Calculated properties

colquiriite LiCAF, -0.75% biaxial strain parallel to (0001) | DFT (LDA) | theoretical min. direct gap: 7.611 eV; vs lab value: unstrained LiCaAlF6 (P-31c): optical gap 11.07 eV (VUV absorption edge at 112 nm)
MoSTe [R3m, No. 160], +1.5% biaxial strain parallel to (0001) | PET-OMAD-S+D3(BJ) (machine-learned potential) | V/N: 19.6 Å^3/atom
alpha-beryllium chloride [Ibam, No. 72], uniaxial strain ∥ [001]: +4.5% | DFT (LDA) | theoretical bandgap: 6.00 eV
PbCdLi2 [Fm-3m, No. 225] | DFT (LDA) | V/N: 18.2 Å^3/atom; vs lab value: volume 18.71 Å³/atom (diffraction)
HfZrSn2S8 [P3m1] | PBE+D3(BJ) | bulk modulus B0: 37 GPa
HgSrPI [Pmm2, No. 25] | MACE-MPA-0 (machine-learned potential) | V/N: 36.1 Å^3/atom
Cd6SeTe5 [Cm] | DFT-PBEsol | ⟨d⟩ from the Cd site to its 4 NNs: 2.784 Å
2H-SiC [P63mc] | DFT (LDA) | enthalpy of formation: -0.25 eV per atom; vs lab value: SiC (phase not stated): formation enthalpy -15 kcal/mol (298 K)
Ti3SrBa2O9 [P3m1, No. 156], uniaxial ε_[1-100] = +2%, ε⊥ = 0 | DFT-PBE | mean nearest-neighbour (NN) spacing: 2.049 Å | min. Ti–1NN distance: 1.861 Å | longest Ti–X distance (X = first-shell neighbor): 1.889 Å
ordered Sn0.2Si0.8C [P3m1, No. 156], +0.5% biaxial strain parallel to (11-20) | DFT-PBE | strain perpendicular to the (11-20) plane: -0.174 %
Ge2ZrNbO6 [Pmm2, No. 25] | DFT-PBEsol | theoretical bandgap: 0.00 eV
ordered Nb0.5Ta0.5C [P4/mmm, No. 123] | PET-MAD-S 1.6 (machine-learned potential) | Hill shear modulus: 134.1 GPa | E_Hill: 337.9 GPa | single-crystal elastic constant C11: 401.8 GPa | single-crystal elastic constant C12: 231.9 GPa | single-crystal elastic constant C13: 67.75 GPa | single-crystal elastic constant C33: 574.8 GPa
perovskite MgCNi3, -2.4% biaxial strain parallel to (001) | DFT (LDA) | theoretical bandgap: 0.00 eV; vs lab value: unstrained MgCNi3 (perovskite, Pm-3m): band gap 0 eV (a metal, no gap)
Au4Ru [R-3m, No. 166], +1.5% biaxial strain parallel to (0001) | DFT-PBE | strain perpendicular to the (0001) plane: -1.780 %
YbBaPCl [R3m, No. 160] | DFT-PBE (remark: 4f levels left out) | theoretical min. direct gap: 1.380 eV
Cu2Mg3O4Cl2 [I4/mmm, No. 139], under 3 GPa pressure | DFT-r2SCAN | V/N: 12.1 Å^3/atom
Si5C4Ge [Imm2], -2.25% biaxial strain in the (001) plane, other dimensions held | PET-OMat-S (machine-learned potential) | energy relative to the unstrained structure: 15.32 meV atom⁻¹ | ⟨σ∥⟩ (tension positive): -9.468 GPa
LuTaO4 (lutetium tantalate) [I-4m2, No. 119] | DFT-r2SCAN (remark: doubtful) | conduction-band effective mass: 0.53 m0
LaMg4RbAs4 [P2/m, No. 10] | LAK | directionally averaged hole effective mass (harmonic mean): 0.353 m0
α-rubidium tetrafluoroaluminate [P4/mbm, No. 127] | DFT-PBE | theoretical min. direct gap: 7.007 eV
ZrSnSe4, sheet | DFT-PBEsol | length of lattice vector a: 3.711 Å | lattice parameter b: 6.672 Å | mean nearest-neighbour (NN) spacing: 2.682 Å | thickness d from the bottommost to the topmost atom: 3.196 Å
hcp lutetium | PBEsol+U | V/N: 27.6 Å^3/atom; vs lab value: volume 29.50 Å³/atom (diffraction)
ZnIn2S4, sheet | HSE06+D3(BJ) | theoretical min. direct gap: 0.184 eV
GaZnGd3S7 [P6_3, No. 173] | PBE+U | net spin moment: 1.75 Bohr magnetons per atom
CrTiC2 [P4/mmm, No. 123] | MACE-MPA-0 (machine-learned potential) (remark: not the ground state) | lowest q = 0 optical phonon frequency ν_opt (minus sign if imaginary): 192.1 cm⁻¹
SnHfSrBaO6 [I-4, No. 82] | DFT-PBE | enthalpy of formation: -2.81 eV per atom
rock-salt vanadium monoxide, -3% biaxial strain parallel to (110) | DFT (LDA) | density of states N(E) averaged over approximately EF ± 0.4 eV: 0.819 states/eV per atom | highest spin magnetic moment among all atomic sites: 1.292 μ_B
InGa2Sb3 [P3m1] | DFT-PBE (remark: doubtful) | Hill shear modulus: 22.04 GPa | E_Hill: 56.12 GPa | single-crystal elastic constant C11: 70.86 GPa | single-crystal elastic constant C12: 29.18 GPa | single-crystal elastic constant C13: 21.80 GPa | single-crystal elastic constant C33: 83.94 GPa
Mn2Ca3O7 [Cmcm, No. 63], uniaxial strain ∥ [001]: -2.4% | DFT-PBE | theoretical bandgap: 0.47 eV; vs lab value: unstrained Mn2Ca3O7 (Cmc21): band gap 1.29 eV (polycrystal, 295 K, diffuse reflectance)
Cd3Cu2P10 [R3m, No. 160] | DFT-PBE | theoretical min. direct gap: 1.058 eV
In2GaAlO6 [P-6m2], +2.4% biaxial strain in the (0001) plane | MACE-MPA-0 (machine-learned potential) | V/N: 11.9 Å^3/atom
PbV2O6 (lead metavanadate) [C2/m, No. 12], +1.5% biaxial strain parallel to (001), zero out-of-plane strain | rev-vdW-DF2 | theoretical bandgap: 2.09 eV; vs lab value: unstrained PbV2O6 (Pnma): band gap 2.6 eV